| formula | space group | system | functional | result | measured |
|---|---|---|---|---|---|
| strontium zinc antimonide (SrZn<sub>2</sub>Sb<sub>2</sub>) | P-3m1 | - | r2SCAN+rVV10 | V/N 27 Å³/atom | volume 27.06 Å³/atom (diffraction) |
| La5Si3 | P63/mcm | (0001) surface | DFT-r2SCAN | specific surface energy 0.8 J/m2 | - |
| La<sub>3</sub>Al<sub>5</sub>O<sub>12</sub> garnet | - | Be interstitial | r2SCAN, against HSE06's band edges | trap depth of the deepest defect level, relative to the nearest band edge 0.99 eV | - |
| NiSb2O4 | P42/mbc | (110) surface | r2SCAN+U+rVV10 | IP 6.2 eV | - |
| Ti2VC3 | P-3m1 | - | DFT-r2SCAN | shear modulus of elasticity 212 GPa; tensile modulus 508 GPa | - |
| yttrium vanadium technetium oxide (Y<sub>7</sub>V<sub>8</sub>TcO<sub>32</sub>) | I-4 | - | DFT-r2SCAN | V/N 12 Å³/atom | - |
| sodium dysprosium oxide (NaDyO<sub>2</sub>) | C2/c | (001) surface | DFT-r2SCAN | specific surface energy 0.8 J/m2 | - |
| nickel molybdenum oxide (Ni<sub>7</sub>MoO<sub>16</sub>) | P-1 | (001) surface | DFT-r2SCAN | specific surface energy 0.0 J/m2 | - |
| tantalum vanadium carbide (TaVC) | P3m1 | (0001) surface | r2SCAN+rVV10 | specific surface energy 3.2 J/m2 | - |
| La5N4 | I4/m | - | DFT-r2SCAN | theoretical energy band gap 0.0 eV | - |
| periclase (magnesium monoxide) | - | - | a fit to the RPA's screening (on r2SCAN's bands) | screening parameter μ 1.45 Å⁻¹ | - |
| potassium cadmium oxide (K<sub>4</sub>CdO<sub>3</sub>) | Cc | (010) surface | band alignment in G0W0 (on r2SCAN's bands) | G0W0 ionization potential 4.08 eV; G0W0 electron affinity of the most stable surface 0.88 eV | - |